First-principles data

- monoclinic Li2In2GeSe6 in Cc: DD-RSH-CAM with spin-orbit coupling theoretical smallest vertical gap relative to the band gap Eg, both from DD-RSH-CAM 0.00 eV
- tetragonal BeV2O6 in I-42d, temperature: 800: PET-MAD corrected by r2SCAN, by classical dynamics average linear thermal expansion coefficient from 300 to 800 K -7.0 ×10⁻⁶ K⁻¹
- orthorhombic ScCrO2(OH)2 in Fdd2: HSE06 maximum on-site magnetic moment 2.48 μ_B, magnetization 0.00 T, E(lowest non-FM order) − E(FM) -4 meV per magnetic atom
- trigonal Cu2MgS2 in P-3m1: HSEsol formation energy from the elements -0.81 eV per atom
- Sc2Co2Ga in Immm: r²SCAN energy of antiparallel relative to parallel spins with identical cell and atomic positions -4.6 meV per magnetic atom, change in ferromagnetic stabilization energy per 1% increase in volume -0.46 meV per magnetic atom, ratio of magnetic moment magnitudes, parallel to antiparallel spin order 1.01, excess volume ΔV/V of the FM configuration over the antiparallel configuration -0.16 %
- 3R-MoSe2 in R3m: r2SCAN+D4 ρ 6.69 g cm⁻³, E_hull (compound itself excluded from the hull) -237 meV atom⁻¹ [lab value: MoSe2 (2H, P63/mmc): density 6.9 g/cm³]
- rhombohedral Ba2FeZrO6 in R-3m: r2SCAN+U ρ 6.34 g cm⁻³, E_hull (compound itself excluded from the hull) 43 meV atom⁻¹
- GdSb2O4Cl in P4/mmm: r2SCAN+rVV10 ρ 6.64 g cm⁻³, cohesive energy (E_coh) 5.05 eV per atom
- CaCdBi2 in I4/mmm: r²SCAN mean atomic volume 29.5 Å³ per atom
- tetragonal YSeF in I4/mmm: r²SCAN mean atomic volume 25.5 Å³ per atom [lab value: YSeF (Pnma): volume 21.28 Å³/atom (diffraction)]
- monoclinic LuHf2TaO8 in P2: r²SCAN ρ 9.44 g cm⁻³, E_hull (compound itself excluded from the hull) 27 meV atom⁻¹, cohesive energy (E_coh) 7.61 eV per atom
- tetragonal YMn6Ge2 in I4/mmm: r2SCAN+rVV10 maximum on-site magnetic moment 3.75 μ_B, magnetization 0.58 T, Fermi-level spin polarization magnitude 10 %
- D022 NbPd3 in I4/mmm: r²SCAN ρ 11.21 g cm⁻³, E_hull (compound itself excluded from the hull) -41 meV atom⁻¹, cohesive energy (E_coh) 5.12 eV per atom, DOS at the Fermi level 0.46 per eV per atom
- trigonal Y6NiC3 in P-3m1: r²SCAN formation energy from the elements -0.34 eV per atom
- CrNiGe in Pnma: r²SCAN rigidity modulus 56 GPa, Young's modulus E 148 GPa
- cubic Sc2MgAl in Fm-3m: r²SCAN rigidity modulus 47 GPa, Young's modulus E 115 GPa
- maricite-type NaNiPO4, element: Na: r²SCAN energy above hull after full Na removal 54 meV atom⁻¹
- cubic KPtSb in P2_13: r²SCAN ρ 6.62 g cm⁻³, E_hull (compound itself excluded from the hull) -83 meV atom⁻¹, cohesive energy (E_coh) 3.61 eV per atom, DOS at the Fermi level 0.20 per eV per atom
- tetragonal K2MgFeF6 in P4/mmm: r²SCAN formation energy from the elements -3.13 eV per atom
- FeGeVO5 in C2/c: r2SCAN+U formation energy from the elements -2.00 eV per atom
- cubic CaPd3V4O12 in Im-3: PBEsol+DMFT at 600 K, paramagnetic DMFT mass enhancement 1/Z 1.8, electronic specific heat coefficient γ per formula unit from dynamical mean-field theory 57.0 mJ/(mol K²), maximum DMFT instantaneous local moment √⟨m_z²⟩ 1.54 μ_B, largest dynamically screened local magnetic moment along a single axis in the paramagnetic phase (DMFT) 0.5 μ_B, paramagnetic DMFT band gap 0.0 eV
- cubic Cs2NaAlF6 in Fm-3m: G0W0 from r2SCAN minimum direct band gap Eg (G0W0 on r2SCAN) 11.69 eV, difference between the direct and fundamental band gaps (G0W0 from r2SCAN) 0.05 eV
- rhombohedral Li3CaMnN3 in R-3: r²SCAN mean atomic volume 10.8 Å³ per atom
- orthorhombic NbRuAs in Pnma, spin-unpolarized: r²SCAN formation energy from the elements -0.56 eV per atom